Simulation summary

Formula; Space group; System; Theory; Remark; Result; experimental value
CeCu2Ge2; I4/mmm, No. 139; -; AM05; -; net moment 0.08 μB per atom; -
2H-SiC; -; ε_[0001] = -1.5%, uniaxial; GGA-PBEsol; -; lowest optical phonon at the zone centre (negative if imaginary) 252.5 cm⁻¹; -
W2Se3Te; P3m1, No. 156; biaxially strained by +1% in the (0001) plane; rev-vdW-DF2; -; volume 22.1 Å³ per atom; -
ScAu2MnO4; P-3m1, No. 164; -; GGA-PBE; -; "density of states within about 0.2 eV of the Fermi level 0.203 states/eV per atom; spin polarisation near the Fermi level 99.98 %; largest spin moment on one atom 3.787 μB"; -
NiAs-type PtSb; -; -; r²SCAN; -; "density of states within about 0.2 eV of the Fermi level 0.449 states/eV per atom; mean Fermi velocity 8.003 10⁵ m/s"; -
Sb4GaVS10; Cm, No. 8; -; PET-MAD-S 1.6 (machine-learned potential); -; lowest optical phonon at the zone centre (negative if imaginary) 28.15 cm⁻¹; -
Li2Al2Se3Te; C2, No. 5; -; GGA-PBE; doubtful; hole mass (harmonic mean over directions) 0.548 m_e; -
TiGe; F-43m; on the lattice of SnGe; GGA-PBE; -; bulk modulus 27 GPa; -
Ag6AsPO8; P23, No. 195; pressurized to 4 GPa; PBE+D3; -; volume 13.7 Å³ per atom; -
SrCu2As2; P-3m1; +2.4% biaxial strain in the (0001) plane; r²SCAN; -; volume 20.9 Å³ per atom; -
Al2SeS; P-6m2, No. 187; biaxially strained by +1.6% in the (0001) plane; PBEsol0; -; calculated smallest direct gap 3.579 eV; -
Ga2AlAs3; P3m1, No. 156; at the lattice parameters of Ga2AlP3; GGA-PBEsol; -; "lowest optical phonon at the zone centre (negative if imaginary) 41.92 cm⁻¹; mean electronic relative permittivity 10.95; long-wavelength refractive index (mean over directions) 3.308"; -
SnPbSeTe; R3m, No. 160; -; HSE06@PBE; -; calculated band gap 0.39 eV; -
ZnSiPAs; R3m, No. 160; biaxially strained by -2% in the (0001) plane; GGA-PBE; -; strain normal to the (0001) plane 1.078 %; -
rutile VO2; P4_2/mnm, No. 136; initial symmetry P21/c; MS2; doubtful: it includes the strain energy of another functional's geometry; energy of formation -2.58 eV per atom; formation enthalpy -713 kJ/mol (tetragonal)
Pb2Ir2O5; P4/mmm; -; GGA-PBE; doubtful; volume 14.2 Å³ per atom; -
Na2O; Pn-3m, No. 224; -; SevenNet-l3i5 (machine-learned potential); without LO-TO splitting; top optical phonon 422 cm⁻¹; -
Sc2AlN3; I4/mmm, No. 139; -; GW (G0W0@PBE); -; calculated band gap 1.37 eV; -
Sc6YN7; R-3m; -; PET-OMAD-S (machine-learned potential); -; lowest optical phonon at the zone centre (negative if imaginary) 92.34 cm⁻¹; -
HfS2; P6_3/mmc, No. 194; -; vdW-DF-C09; doubtful; density of states within about 0.2 eV of the Fermi level 0.136 states/eV per atom; -
GeSiO4; P2_1, No. 4; ε_[100] = +3%, uniaxial; PBE+D3(BJ); -; volume 13.5 Å³ per atom; -
PbPd2O3; Cmmm, No. 65; pressurized to 12 GPa; r²SCAN; -; density of states within about 0.2 eV of the Fermi level 0.549 states/eV per atom; -
RbLuSe2; R-3m, No. 166; -; SevenNet-0 (machine-learned potential); without LO-TO splitting; top optical phonon 158 cm⁻¹; -
CdHgSe2; P3m1, No. 156; biaxially strained by -4.5% in the (11-20) plane; PET-MAD-S 1.6 (machine-learned potential); -; lowest optical phonon at the zone centre (negative if imaginary) 23.69 cm⁻¹; -
PtTe2; P-3m1, No. 164; -; vdW-DF2; doubtful: it relaxed to a cell whose proportions differ from the given one's by over 8%; bulk modulus 33 GPa; -
InF3; R-3c, No. 167; -; GGA-PBE; -; "lowest optical phonon at the zone centre (negative if imaginary) 95.13 cm⁻¹; mean electronic relative permittivity 2.271; long-wavelength refractive index (mean over directions) 1.507; birefringence (extraordinary less ordinary index) 0.012"; refractive index 1.453 (at 589 nm)
AgCd; Pm-3m; -; PBE+D3(BJ); -; "elastic constant C44 59.80 GPa; Poisson's ratio (Hill average) 0.391"; -
Nb6PtAu; Pm-3, No. 200; -; GGA-PBEsol; -; density of states within about 0.2 eV of the Fermi level 1.188 states/eV per atom; -
MgTa2O6; Cmmm; -; LDA; doubtful; hole mass (harmonic mean over directions) 1.653 m_e; -
Li2TaOsO6; R3, No. 146; biaxially strained by -2.4% in the (0001) plane; PET-OMat-S (machine-learned potential); -; volume 10.3 Å³ per atom; -
rhombohedral perovskite CsGeCl3; -; biaxially strained by +0.75% in the (0001) plane; GGA-PBE; without LO-TO splitting; top optical phonon 228 cm⁻¹; unstrained CsGeCl3 (R3m): highest zone-centre phonon 237 cm⁻¹ (powder, unpolarised Raman)
beta-CuSe; -; -; LDA; -; calculated band gap 0.00 eV; -